Simulation summary

Ga2AlAs3 (space group #44) (biaxially strained by +1% in the (001) plane) was studied in PBEsol (remark: without LO-TO splitting), where its highest optical phonon frequency at Γ equals 350 cm-1.

delafossite CuRhO2 (biaxially strained by +1.5% in the (0001) plane) was studied in SevenNet-0 (machine-learned potential) (remark: without LO-TO splitting), where its highest optical phonon frequency at Γ equals 585 cm-1.

Within MACE-MPA-0 (machine-learned potential), perovskite potassium trifluoronickelate (remark: not the ground state; without LO-TO splitting) is found to have a highest optical phonon frequency at Γ of 397 cm-1. As measured, it has a highest zone-centre phonon of 448 cm⁻¹ (at room temperature, by infrared reflectivity).

NbRuIrCo (space group #47) was studied in MACE-MPA-0 (machine-learned potential) (remark: without LO-TO splitting), where its highest optical phonon frequency at Γ equals 200 cm-1.

aluminium niobate (AlNbO4) (space group #115) was studied in MACE-MPA-0 (machine-learned potential) (remark: without LO-TO splitting), where its highest optical phonon frequency at Γ equals 690 cm-1.

Within PET-OMat-S (machine-learned potential), cesium lead trifluoride (CsPbF3) (space group #221) (lattice parameters set to CsCaF3 values) (remark: without LO-TO splitting) is found to have a highest optical phonon frequency at Γ of 340 cm-1.

A 2D sheet of Bi2Se2Te (biaxial in-plane strain ε = +2%) was studied in LDA (remark: without LO-TO splitting), where its highest optical phonon frequency at Γ equals 167 cm-1.

K2ClBr (space group C2/m) (+6.75% shear strain between [100] and [010]) was studied in PBEsol (remark: without LO-TO splitting), where its highest optical phonon frequency at Γ equals 166 cm-1.

Within MACE-MPA-0 (machine-learned potential), ScTaPd2Ga2 (space group Pmc21) (remark: without LO-TO splitting) is found to have a highest optical phonon frequency at Γ of 247 cm-1.

defect chalcopyrite zinc aluminum selenide (-3% strain along the [001] axis, no transverse cell relaxation) was studied in PBE (remark: without LO-TO splitting), where its highest optical phonon frequency at Γ equals 365 cm-1.

Within MACE-MPA-0 (machine-learned potential), BaHf3O6 (space group P4/mmm) (remark: without LO-TO splitting) is found to have a highest optical phonon frequency at Γ of 723 cm-1.

Within MACE-MPA-0 (machine-learned potential), Al3SbAs2 (space group #156) (remark: without LO-TO splitting) is found to have a highest optical phonon frequency at Γ of 347 cm-1.